First-principles data

Calculations on CsCl-type IrAl with rev-vdW-DF2 yield a volume per atom of 13.6 Å3/atom.

Calculations on O3-sodium cobalt oxide (space group #166) (uniaxial [0001] strain of -4.5%) with PET-MAD-S 1.6 (machine-learned potential) yield a volume per atom of 9.0 Å3/atom.

With PBE+D3(BJ), we obtain for HfMoSe4 (space group #164) a volume per atom of 21.9 Å3/atom.

Calculations on Na3LiI4 (space group R-3m) with GGA-PBE yield a volume per atom of 32.9 Å3/atom.

Calculations on EuGeN2 (space group #156) with PET-OMat-S (machine-learned potential) yield a volume per atom of 16.3 Å3/atom.

Calculations on CuNi2O4 (space group #227) with MACE-MPA-0 (machine-learned potential) yield a volume per atom of 10.1 Å3/atom.

With MACE-MPA-0 (machine-learned potential), we obtain for ordered Mg0.5Zn0.5S (space group #8) a volume per atom of 21.7 Å3/atom.

With r²SCAN, we obtain for lithium nitride hydride (space group #88) a volume per atom of 9.6 Å3/atom. Experimentally, Li4NH (I41/a) has a volume of 9.79 Å³/atom (293 K, diffraction).

Calculations on HgMn3S4 (space group #164) (under 1.5 GPa pressure) with SevenNet-l3i5 (machine-learned potential) yield a volume per atom of 20.3 Å3/atom.

Calculations on Nb2MoO6 (space group #136) with PET-OMat-S (machine-learned potential) (remark: doubtful: it relaxed to a cell whose proportions differ from the given one's by over 8%) yield a volume per atom of 12.5 Å3/atom.

Calculations on Cd2SSe (space group P3m1) (+0.5% biaxial strain in the (0001) plane) with Stillinger-Weber (force field) yield a volume per atom of 26.4 Å3/atom.

With GGA-PBEsol, we obtain for TaVO5 (space group #11) (uniaxial [100] strain of -1%) a volume per atom of 12.7 Å3/atom. Measurements on unstrained TaVO5 (Pnma) find a volume of 16.19 Å³/atom (diffraction).

With GGA-PBEsol, we obtain for Hf2ZrTiO8 (space group #6) (uniaxial [001] strain of -1.2%) a volume per atom of 11.0 Å3/atom.

With r²SCAN, we obtain for CoNi4Si10 (space group Immm) a volume per atom of 12.8 Å3/atom.

With GGA-PBE, we obtain for Ga5PAs2Sb2 (space group #160) (under 3 GPa pressure) a volume per atom of 24.3 Å3/atom.

With GGA-PBEsol, we obtain for GaAl5P6 (space group #8) (+3% isotropic strain within the (100) plane) a volume per atom of 21.0 Å3/atom.

Calculations on TaNbCN (space group #8) (under 4.5 GPa pressure) with PET-OMAD-S (machine-learned potential) yield a volume per atom of 10.8 Å3/atom.

With rev-vdW-DF2, we obtain for SnCl3 (space group #162) a volume per atom of 27.2 Å3/atom.

Calculations on chalcopyrite CuGaSe2 (space group I-42d) (+2% uniaxial strain along [110]) with CHGNet 0.3.0 (machine-learned potential) yield a volume per atom of 22.6 Å3/atom. Experimentally, unstrained CuGaSe2 (I-42d) has a volume of 21.76 Å³/atom (293 K, diffraction).

Calculations on Co3Fe (space group Pm-3m) with GGA-PBEsol yield a volume per atom of 10.6 Å3/atom.

Calculations on Fe2Co3Ni3 (space group #99) with MACE-MPA-0 (machine-learned potential) yield a volume per atom of 11.2 Å3/atom.

Calculations on Rb2InCuCl6 (space group #225) with PET-OMAD-S (machine-learned potential) yield a volume per atom of 25.0 Å3/atom.

Calculations on SiCO4 (space group P21) with GGA-PBE yield a volume per atom of 11.0 Å3/atom.

With GGA-PBEsol, we obtain for wurtzite aluminum arsenide (space group #186) a volume per atom of 22.9 Å3/atom. Measurements on AlAs (F-43m) find a volume of 22.67 Å³/atom (diffraction).

With GGA-PBEsol, we obtain for NiCu (space group #59) a volume per atom of 10.8 Å3/atom.

With PBE+U, we obtain for LiCaVO4 (space group #63) a volume per atom of 13.2 Å3/atom.

Calculations on SnSi11 (space group #8) with r²SCAN yield a volume per atom of 23.0 Å3/atom.

With SevenNet-0 (machine-learned potential), we obtain for PdPtZn2 (space group #123) a volume per atom of 14.6 Å3/atom.

Calculations on GeSc2SeTe3 (space group Imm2) (+4.5% biaxial strain in the (100) plane) with GGA-PBE yield a volume per atom of 30.4 Å3/atom.

With GGA-PBEsol, we obtain for V4Co4N (space group #44) a volume per atom of 10.8 Å3/atom.

With PBE+D3, we obtain for AlBSb2 (space group #156) a volume per atom of 23.9 Å3/atom.

Calculations on HgSnCO (space group #160) with r²SCAN yield a volume per atom of 16.7 Å3/atom.